Simulation summary

Compound & Symmetry & expt. & Functional & Remark & Result \\
\hline
Li8S3O & Pm-3m, cubic & - & GGA-PBEsol & - & mean electronic relative permittivity 3.856 \\
AlGa3InBP6 & P1, triclinic & - & GGA-PBEsol & doubtful & mean electronic relative permittivity 10.82; long-wavelength refractive index (mean over directions) 3.289 \\
β-Si3N4 & P6_3/m, hexagonal & electronic permittivity 4, refractive index 2.05 (β, at 589 nm, in the basal plane) & r2SCAN meta-GGA & - & mean electronic relative permittivity 4.004; long-wavelength refractive index (mean over directions) 2.001; birefringence (extraordinary less ordinary index) 0.021 \\
AlGaInScN4 & Pm, monoclinic & - & GGA-PBE & - & mean electronic relative permittivity 6.255 \\
Mg6SeS2Te3 & P-62m, hexagonal & - & GGA-PBE & doubtful & mean electronic relative permittivity 7.430; long-wavelength refractive index (mean over directions) 2.726 \\
W2MoS6 & Cm, monoclinic & - & PBE+D3(BJ) & doubtful & mean electronic relative permittivity 12.20; long-wavelength refractive index (mean over directions) 3.493 \\
Sc4InGa3N8 & P2/m & - & GGA-PBEsol & doubtful & mean electronic relative permittivity 10.94 \\
MgZn3F8 & Immm & - & GGA-PBEsol & - & mean electronic relative permittivity 2.410; long-wavelength refractive index (mean over directions) 1.552 \\
ScLaSi2O7 & C2, monoclinic & - & GGA-PBE & - & mean electronic relative permittivity 3.531; long-wavelength refractive index (mean over directions) 1.879 \\
Al4Sb2AsP & P-42m, tetragonal & - & GGA-PBE & doubtful & mean electronic relative permittivity 10.93 \\
Al6As4SbP & Cm, monoclinic & - & GGA-PBE & - & mean electronic relative permittivity 9.850 \\
NaLi3H4 & Pm-3m & - & GGA-PBEsol & - & mean electronic relative permittivity 4.005; long-wavelength refractive index (mean over directions) 2.001; birefringence (extraordinary less ordinary index) 0.000 \\
ordered In0.5Ga1.5O3 & R3, rhombohedral & - & GGA-PBEsol & - & mean electronic relative permittivity 4.581; long-wavelength refractive index (mean over directions) 2.140; birefringence (extraordinary less ordinary index) -0.038 \\
antiferrodistortive TiSrO3 & - & TiSrO3 (Pm-3m): electronic permittivity 6.1 (from refractive index squared); TiSrO3 (cubic perovskite, Pm-3m): refractive index 2.38 (single crystal, n0) & GGA-PBE & - & mean electronic relative permittivity 6.348; long-wavelength refractive index (mean over directions) 2.519 \\
cubic perovskite ZnRbF3 & - & refractive index 1.508 (powder, at 589 nm, grain immersion) & GGA-PBE & - & mean electronic relative permittivity 2.480; long-wavelength refractive index (mean over directions) 1.575; birefringence (extraordinary less ordinary index) 0.000 \\
InLuO3 & R-3, rhombohedral & - & GGA-PBEsol & - & mean electronic relative permittivity 4.540; long-wavelength refractive index (mean over directions) 2.131; birefringence (extraordinary less ordinary index) -0.069 \\
ordered Ga0.5Al0.5N & P3m1, trigonal & Ga0.5Al0.5N (alloy, P63mc): electronic permittivity 4.4 (film, in the basal plane, infrared ellipsometry) & r2SCAN meta-GGA & - & mean electronic relative permittivity 4.757; long-wavelength refractive index (mean over directions) 2.181; birefringence (extraordinary less ordinary index) 0.032 \\
Tl3AsSeS2 & Cm, monoclinic & - & GGA-PBEsol & doubtful & mean electronic relative permittivity 12.71; long-wavelength refractive index (mean over directions) 3.565 \\
ordered Na0.75Li0.25H & Pm-3m, cubic & - & GGA-PBEsol & - & mean electronic relative permittivity 3.414 \\
TiZr2HfO8 & Pmm2, orthorhombic & - & r²SCAN+D3(BJ)-ATM & - & mean electronic relative permittivity 5.614 \\
AlScO3 & R3c, rhombohedral & - & GGA-PBEsol & - & mean electronic relative permittivity 4.242; long-wavelength refractive index (mean over directions) 2.060; birefringence (extraordinary less ordinary index) -0.063 \\
half-Heusler NiTiSi & - & - & GGA-PBEsol & doubtful & mean electronic relative permittivity 21.68 \\
SiGe5C6 & P31m & - & GGA-PBEsol & - & mean electronic relative permittivity 7.875; long-wavelength refractive index (mean over directions) 2.806; birefringence (extraordinary less ordinary index) 0.058 \\
ordered AlAs0.75P0.25 & P-43m, cubic & - & DFT-LDA & doubtful & mean electronic relative permittivity 9.226; long-wavelength refractive index (mean over directions) 3.037 \\